First-principles data

nickel phosphorus trisulfide, 2D sheet / r²SCAN (remark: doubtful; without LO-TO splitting) / top optical phonon 554 cm-1
trigonal GaAlNP in P3m1, ε<sub>biax</sub> = +1% in the (0001) plane / PET-OMAD-S+D3(BJ) (machine-learned potential) (remark: without LO-TO splitting) / top optical phonon 543 cm-1
rhombohedral Sb<sub>2</sub>Se<sub>2</sub>Te in R3m, ε<sub>biax</sub> = -1.5% in the (0001) plane / PBE+D3(BJ) (remark: without LO-TO splitting) / top optical phonon 197 cm-1
rhombohedral ordered GaSe<sub>0.5</sub>S<sub>0.5</sub> in R3m, [1-100], [0001] shear strain component = +2.25% / PBE+D3(BJ) (remark: without LO-TO splitting) / top optical phonon 331 cm-1; vs experimental value: unstrained GaSe0.5S0.5 (alloy, layered hexagonal, P63/mmc): highest zone-centre phonon 340 cm⁻¹ (Raman spectroscopy)
trigonal ordered Ga<sub>0.5</sub>Al<sub>0.5</sub>N in P3m1, ε<sub>biax</sub> = +3% in the (0001) plane / PBEsol (remark: without LO-TO splitting) / top optical phonon 677 cm-1
trigonal lanthanum scandate in P3m1 / SevenNet-0+D3(BJ) (machine-learned potential) (remark: without LO-TO splitting) / top optical phonon 588 cm-1
tetragonal HfNiZn<sub>5</sub> in P4/mmm / MACE-MPA-0 (machine-learned potential) (remark: without LO-TO splitting) / top optical phonon 239 cm-1
alpha′-Ag<sub>3</sub>In, 5 GPa / PBEsol (remark: without LO-TO splitting) / top optical phonon 176 cm-1
tetragonal KBiGe<sub>2</sub>O<sub>6</sub> in I-42m / MACE-MPA-0 (machine-learned potential) (remark: without LO-TO splitting) / top optical phonon 655 cm-1
CsCl-type LiAg, under uniaxial strain of -2% in the [110] direction / vdW-DF-C09 (remark: without LO-TO splitting) / top optical phonon 372 cm-1
cubic perovskite lead titanate / LDA (remark: without LO-TO splitting) / top optical phonon 509 cm-1; vs experimental value: PbTiO3 (tetragonal perovskite, P4mm): highest zone-centre phonon 626.8 cm⁻¹ (ceramic, 300 K, unpolarised Raman)
trigonal ordered Sn<sub>0.25</sub>Si<sub>0.75</sub> in P-3m1, ε<sub>biax</sub> = -1.5% in the (10-10) plane / PBEsol (remark: without LO-TO splitting) / top optical phonon 481 cm-1
InGaO<sub>3</sub> II, +3% axial strain along [0001] at fixed cross-section / PBEsol (remark: without LO-TO splitting) / top optical phonon 599 cm-1
Ba2ZnMoO6 in Fm-3m, at 4 GPa / PBE (remark: without LO-TO splitting) / top optical phonon 762 cm-1; vs experimental value: Ba2ZnMoO6 (Fm-3m) at ambient pressure: highest zone-centre phonon 785 cm⁻¹ (powder, Raman)
orthorhombic GaB<sub>2</sub>N<sub>3</sub> in Fmm2 / rVV10 (remark: without LO-TO splitting) / top optical phonon 1184 cm-1
rhombohedral Al<sub>2</sub>NP in R3m, under uniaxial strain of -0.5% in the [1-100] direction / PET-OMAD-S (machine-learned potential) (remark: without LO-TO splitting) / top optical phonon 647 cm-1
rhombohedral Tl<sub>3</sub>AsS<sub>3</sub> in R3m / PBEsol (remark: without LO-TO splitting) / top optical phonon 343 cm-1; vs experimental value: highest zone-centre phonon 357 cm⁻¹ (powder, 77 K, infrared absorption)
PdNi3 in Fm-3m / PET-OMat-S (machine-learned potential) (remark: without LO-TO splitting) / top optical phonon 229 cm-1
SrLaScO4 in I4mm / PBEsol (remark: without LO-TO splitting) / top optical phonon 628 cm-1
trigonal ordered AlAs<sub>0.5</sub>Sb<sub>0.5</sub> in P3m1 / SevenNet-0 (machine-learned potential) (remark: without LO-TO splitting) / top optical phonon 311 cm-1
trigonal ordered Mg<sub>0.5</sub>Zn<sub>0.5</sub>Se in P3m1 / PET-OMat-S (machine-learned potential) (remark: without LO-TO splitting) / top optical phonon 280 cm-1
4H-germanium, ε<sub>biax</sub> = +2.25% in the (0001) plane / CHGNet 0.3.0 (machine-learned potential) (remark: without LO-TO splitting) / top optical phonon 205 cm-1; vs experimental value: unstrained Ge (Fd-3m): highest zone-centre phonon 301 cm⁻¹ (Raman spectroscopy)
alpha-molybdenum diboride, ε<sub>biax</sub> = -2% in the (0001) plane / PET-OMAD-S (machine-learned potential) (remark: without LO-TO splitting) / top optical phonon 931 cm-1
L10-ordered iron platinum, ε<sub>biax</sub> = +1% in the (001) plane / SevenNet-0 (machine-learned potential) (remark: without LO-TO splitting) / top optical phonon 143 cm-1